{"compound": "K2In2V2O7", "space_group": "P1", "method": "PBE+U", "E_f [eV per atom]": -2.12}
{"compound": "nickel bromide", "space_group": "#166", "method": "rev-vdW-DF2", "E_f [eV per atom]": -0.60, "expt.": "formation enthalpy = -212 kJ/mol (298.15 K, solution calorimetry in HCl)"}
{"compound": "BaSrMo2O6", "space_group": "#225", "method": "r²SCAN+rVV10", "remark": "doubtful: it includes the strain energy of another functional's geometry", "E_f [eV per atom]": -2.70}
{"compound": "SiC", "space_group": "P3m1", "method": "PET-MAD-S 1.6 (machine-learned potential)", "E_f [eV per atom]": -0.34, "expt.": "SiC (phase not stated): formation enthalpy = -67 kJ/mol (298 K)"}
{"compound": "Li2Co3F8", "space_group": "#166", "method": "DFT (LDA)", "remark": "doubtful: it includes the strain energy of another functional's geometry", "E_f [eV per atom]": -2.08}
{"compound": "ZrGeO4", "space_group": "Cmmm", "method": "DFT-r2SCAN", "E_f [eV per atom]": -2.71}
{"compound": "CdGeN2", "space_group": "P3m1", "method": "RPBE", "E_f [eV per atom]": 0.48}
{"compound": "NiPdAl2", "space_group": "#11", "method": "SevenNet-0 (machine-learned potential)", "E_f [eV per atom]": -0.77}